Simulation summary

## C10H4F2O2S (Pnma), at 6 GPa
r²SCAN+D3(BJ) results
volume: 9.0 Å³ per atom
measured: C10H4F2O2S (Pnma) at ambient pressure: volume = 11.22 Å³/atom (120 K, diffraction)

## C₂Br₆Zn (P2₁/c), at 2 gigapascals
MACE-MPA-0+D3(BJ) (machine-learned potential) results
volume: 27.2 Å³ per atom

## InCuGa₂Te₄ (I-42m)
PET-OMat-S (machine-learned potential) results
remark: without LO-TO splitting
top optical phonon: 153 cm⁻¹

## Pb₃P₂Se₆ (P-3), +2% [1-100] uniaxial strain, lateral dimensions fixed
hybrid DFT (HSE06) results
computed band gap: 1.31 eV

## CoAuAl (F-43m)
DFT (r2SCAN) results
remark: not the ground state
density of states within about 0.2 eV of the Fermi level: 0.822 states/eV per atom
mean Fermi velocity: 4.086 10⁵ m/s
spin polarisation near the Fermi level: -55.66 %
largest spin moment on one atom: 2.002 μB

## SrLi4Ge3 (P4/mmm)
DFT (r2SCAN) results
elastic constant C33: 45.45 GPa
elastic constant C44: 21.10 GPa
Poisson's ratio (Hill average): 0.239
longitudinal speed of sound in a polycrystal: 4.173 km/s
transverse speed of sound in a polycrystal: 2.443 km/s
elastic Debye temperature: 292.4 K

## TiSe2 (R-3m), at 4 GPa
r²SCAN+rVV10 results
density of states within about 0.2 eV of the Fermi level: 0.269 states/eV per atom
mean Fermi velocity: 4.063 10⁵ m/s

## Fe₆IrSi (R-3m)
HSE12 results
density of states within about 0.2 eV of the Fermi level: 0.145 states/eV per atom
spin polarisation near the Fermi level: 49.63 %
largest spin moment on one atom: 3.412 μB